r2SCANh gives Ag2ZnSiS4 (space group I-4) a computed energy band gap of 2.75 eV. Experimentally, Ag2ZnSiS4 (monoclinic, Pc) has a band gap of 3.28 eV (direct).
DFT-LDA gives BiAlS (space group Cmc2₁, orthorhombic) a density of states N(E) averaged over approximately E_F ± 0.2 eV of 0.136 states/eV per atom.
HSE06 hybrid DFT predicts that Ta₄Sc₅S (space group I4/mmm, tetragonal) has a ΔE_f of -0.36 eV atom⁻¹.
rev-vdW-DF2 gives AgPdBr₆ (space group C2/m, monoclinic) a ΔE_f of -0.44 eV atom⁻¹.
DFT (PBEsol) gives Cu₃BrI₂ (space group Imm2, orthorhombic) (remark: doubtful) an average electronic part of the relative permittivity of 6.669 and a long-wavelength index of refraction (isotropic average) of 2.582.
HSE06 hybrid DFT predicts that In2Au4SbBi (space group Fmmm) (remark: doubtful) has a density of states N(E) averaged over approximately E_F ± 0.2 eV of 0.294 states/eV per atom.
PET-OMAD-S (machine-learned potential) predicts that AlIrTcTa (space group P4₂/mmc, tetragonal) has a bulk modulus B_0 of 248 GPa.
r2SCAN meta-GGA gives Fe₅Ta₄Ge (space group P4/mmm, tetragonal) a ΔE_f of -0.01 eV atom⁻¹.
DFT (PBEsol) gives Zn₂CuBa (space group Cmcm, orthorhombic) a cell volume per atom of 22.0 A^3/atom.
SevenNet-l3i5+D3(BJ) (machine-learned potential) gives Na₂H₄InO₄Br (space group P4/nmm, tetragonal) a cell volume per atom of 13.5 A^3/atom.
DFT-LDA gives Cu2HgSnSTe3 (space group Cm) (+1% uniaxial strain along [010]) a density of states N(E) averaged over approximately E_F ± 0.2 eV of 0.067 states/eV per atom.
MACE-MPA-0 (machine-learned potential) gives Ti₆C₃S₂ (space group C2/m, monoclinic) ((100) biaxial strain, ε = +2%) a strain energy per atom of 7.952 meV atom⁻¹ and a mean biaxial stress (tension positive) of 4.723 GPa.
MS2 predicts that Pd₂Ge (space group P6₃/mmc, hexagonal) (remark: doubtful: it includes the strain energy of another functional's geometry) has a ΔE_f of -0.47 eV atom⁻¹.
M06-SX predicts that Mn₂CaO₅ (space group Pmmn, orthorhombic) has a net magnetization of 0.00 μ_B/atom.
HSE06 hybrid DFT predicts that WLi₄O₅ (space group I4, tetragonal) (remark: doubtful: two programs disagree under PBEsol) has a computed energy band gap of 4.96 eV. When WLi4O5 (P-1) is measured, the band gap is 4.12 eV (powder, UV-Vis diffuse reflectance).
optB88-vdW gives Zr₂W₂S₅Se₃ (space group P3m1, trigonal) a density of states N(E) averaged over approximately E_F ± 0.4 eV of 0.343 states/eV per atom.